Simulation summary

At the DFT-LDA level, tetragonal CuScSe2 (space group #122) shows a volume per atom of 23.2 Å³ per atom. According to rVV10, Ge3O4 (space group P21/c) (+0.75% uniaxial strain along [001]) has a volume per atom of 13.7 Å³ per atom. At the r2SCAN meta-GGA level, monoclinic Mg2Sn2PAs3 (space group #5) shows a volume per atom of 27.0 Å³ per atom. According to MS0, triclinic LiAgHgSiSe3Te (space group #1) has a volume per atom of 26.0 Å³ per atom. At the r2SCAN meta-GGA level, tetragonal MnCo2InGa2 (space group #139) (remark: doubtful) shows a volume per atom of 13.8 Å³ per atom. At the DFT (PBEsol) level, CdSnSe2 (space group P4/mmm) shows a volume per atom of 24.2 Å³ per atom. According to SCAN, tetragonal ScAu2Sn (space group #123) has a volume per atom of 19.1 Å³ per atom. At the rev-vdW-DF2 level, Sn4Ge3Pb3 (space group R3m) shows a volume per atom of 35.3 Å³ per atom. According to rigid-ion Morse (force field), ilmenite-type zinc metagermanate (-1.5% biaxial strain parallel to (11-20)) has a volume per atom of 9.5 Å³ per atom. At the DFT (PBEsol) level, tetragonal Ga2PBi (space group #122) shows a volume per atom of 25.1 Å³ per atom. In experiments on unstrained CuGeO3 (Pmma), the volume is 11.98 Å³/atom (diffraction). At the rVV10 level, orthorhombic copper metagermanate (space group #51) (-1% biaxial strain parallel to (001)) (remark: not the ground state) shows a volume per atom of 12.2 Å³ per atom. According to DFT-LDA, monoclinic MgZn3S2Se2 (space group #5) has a volume per atom of 21.1 Å³ per atom.